compound; symmetry; case; functional; remark; calculated band gap [eV]; experiment
Cd₄HgS₄Te; No. 44; -; HSE06; -; 1.08; -
Ni-Co-In compound Ni₂CoIn₃; No. 65; lattice parameters set to Ni₂AuIn₃ values; HISS; -; 0.00; -
Pt₃TeSe₅; No. 146; -; MGGAC; -; 0.00; -
W-Ru compound W₄Ru; No. 139; lattice parameters set to W₄Ag values; HSE06; -; 0.00; -
cadmium platinum phosphide (CdPt₅P); No. 123; -; TM; -; 0.00; -
Sc-Hf-Zr-Ni compound Sc₃HfZr₂Ni₆; No. 12; -; r2SCAN; -; 0.00; -
SbAl2B2As5; R3m; -; HSE06; -; 0.00; -
MnAuGa; P63/mmc; -; vdW-DF; -; 0.00; -
gallium aluminum nitride (GaAl₃N₄); No. 12; -; PBEsol+D3; -; 3.17; Al0.75Ga0.25N (alloy, wurtzite, P63mc): band gap 5.25 eV (film, 300 K, deep-UV photoluminescence)
Ag₂CdPbS₂Se₂; No. 42; sheared by +1.2% between the [100] and [010] axes; HSE12+SOC; doubtful; 0.53; -
barium strontium platinum iodide (BaSr₃Pt₂I₂); No. 6; -; OFR2; -; 0.00; -
Mg₄SeTe₃; No. 121; -; DD-RSH-CAM+SOC; -; 3.43; -